DFT results

NaMgSb (Pnma) by r2SCAN+rVV10 => atomic volume 26.0 Å3/atom [experiment: NaMgSb (P4/nmm): volume 27.57 Å³/atom (diffraction)]
Tl2AsF5 (#42) by vdW-DF-cx => atomic volume 19.5 Å3/atom
Li2Si6O13 (#2) by r2SCAN+rVV10 => atomic volume 13.4 Å3/atom
MoB4 (#166) by r²SCAN => atomic volume 8.2 Å3/atom
LaNiCu4 (#187) by r²SCAN => atomic volume 15.1 Å3/atom
BiGaO3 (#7) by r²SCAN => atomic volume 15.3 Å3/atom
AcGaO3 (#221) by HSE => atomic volume 12.2 Å3/atom
Hf3Ge2 (#127) by r²SCAN => atomic volume 18.7 Å3/atom
SrIr2Si2 (#139) by r²SCAN => atomic volume 17.9 Å3/atom
MgIn2Se4 (#2) by r2SCAN+rVV10 => atomic volume 27.2 Å3/atom
Ag3GaBr4 (#221) by r2SCAN+rVV10 => atomic volume 24.7 Å3/atom
Li5VO2F4 (P31m), no spin by r2SCAN+U => atomic volume 8.1 Å3/atom
LiBO2 (#36) by r²SCAN => atomic volume 9.5 Å3/atom [experiment: LiBO2 (P21/c): volume 9.26 Å³/atom (diffraction)]
mixed-valence perovskite CsAuCl3 by rev-vdW-DF2 => atomic volume 29.7 Å3/atom [experiment: volume 30.49 Å³/atom (diffraction)]
CaFe2As2 (#139) by r²SCAN => atomic volume 18.6 Å3/atom
K3AgF4 (#221) by r²SCAN => atomic volume 17.6 Å3/atom
Li4Zn2Te3Se (#42) by HSE => atomic volume 23.7 Å3/atom
SiSe (Cmcm) by vdW-DF-cx => atomic volume 24.2 Å3/atom
Cs2LiTbF6 (#225) by r²SCAN => atomic volume 17.1 Å3/atom
CsTaO3 (Fd-3m) by r²SCAN => atomic volume 16.0 Å3/atom
SrAgBi (#194) by r²SCAN => atomic volume 30.2 Å3/atom [experiment: volume 29.10 Å³/atom (diffraction)]
Mg3Pd2AgIn3 (#189) by GGA-PBE => atomic volume 19.7 Å3/atom
Sr2MgPt2 (#71) by r²SCAN => atomic volume 24.7 Å3/atom
CeHg2O2F4 (P-3m1) by r2SCAN+rVV10 => atomic volume 13.8 Å3/atom
LaB2C2 (#127) by r²SCAN => atomic volume 11.6 Å3/atom [experiment: volume 11.55 Å³/atom (diffraction)]
triclinic BiTaO4 by HSE => atomic volume 13.7 Å3/atom [experiment: BiTaO4 (Pnna): volume 13.72 Å³/atom (diffraction)]
Ba2NBr (#166) by r2SCAN+rVV10 => atomic volume 28.8 Å3/atom
PbGa2S4 (#79) by r2SCAN+rVV10 => atomic volume 23.1 Å3/atom
NdRe6Si2 (P4/mmm) by r²SCAN => atomic volume 16.3 Å3/atom
La (R-3m) by LDA => atomic volume 32.1 Å3/atom [experiment: La (Fm-3m): volume 37.03 Å³/atom (diffraction)]
LaRuGeSi2 (#107) by r²SCAN => atomic volume 18.7 Å3/atom
Cu2AuNbSe4 (#111) by r²SCAN => atomic volume 24.2 Å3/atom